Computed values

Formula  Space group  Case  Theory  Remark  top zone-centre optical mode [1/cm]  expt.
NiAgCuAl  F-43m  -  PBE  without LO-TO splitting  270  -
NbSi7C8  P3m1  -  PET-OMAD-S (machine-learned potential)  without LO-TO splitting  888  -
hexagonal close-packed platinum  -  -  SevenNet-0 (machine-learned potential)  without LO-TO splitting  121  -
orthorhombic barium metatitanate  -  -1.2% biaxial strain in the (100) plane  revPBE  without LO-TO splitting  556  unstrained BaTiO3 (Amm2): highest zone-centre phonon = 532 cm⁻¹ (Raman scattering)
diamond-cubic germanium  Fd-3m  -  PBEsol  without LO-TO splitting  289  highest zone-centre phonon = 300.7 cm⁻¹ (diamond, single crystal, 298 K, Raman scattering)
HfTaTi2O8  P-4m2  -  SevenNet-l3i5 (machine-learned potential)  without LO-TO splitting  664  -
YAl2  Fd-3m  -  PBE  without LO-TO splitting  373  -
orthorhombic SrCu2O3  Cmmm  at 1.5 GPa  PBEsol  without LO-TO splitting  614  -